Calculated properties

BaTeO3 (Ama2) by r2SCAN (remark: or more) -> effective hole mass m$_h$* along the direction of largest mass 50 mₑ
Sn$_2$SeBr$_2$ (#11) by r2SCAN+rVV10 -> formation enthalpy -0.65 eV per atom
BiI$_2$Br (#71) by r2SCAN+D4 -> ρ$_{calc}$ 5.50 g/cm^3, ΔE vs. competing phases 45 meV per atom
Na3SnS3 (R-3) by r2SCAN+rVV10 -> volume per atom 23.8 Å3/atom
Li$_2$B$_4$O$_7$ (#110) by PBEsol (remark: without LO-TO splitting) -> highest phonon wavenumber at q = 0 (without LO–TO splitting) 1480 cm⁻¹; vs experimental value: highest zone-centre phonon = 1428 cm⁻¹ (Raman scattering)
TiTa6W (P4/mmm) by r2SCAN+rVV10 -> maximum local magnetic moment 0.62 μB, J$_s$ 0.00 T, abs((N_↑ − N_↓)/(N_↑ + N_↓)) at E$_F$ 0.0 %, energy of the lowest non-ferromagnetic order relative to the ferromagnetic state -7 meV per magnetic atom
CsCuCdS$_2$ (#8) by r2SCAN -> calculated direct gap E$_g$^dir 1.39 eV
SrGa$_7$P (#107), wavelength: 532, thickness: 10 by PBEsol, for the best-conducting or the mean polarisation -> lowest plasmon energy for the electric field along the most conductive direction or averaged over directions 13.57 eV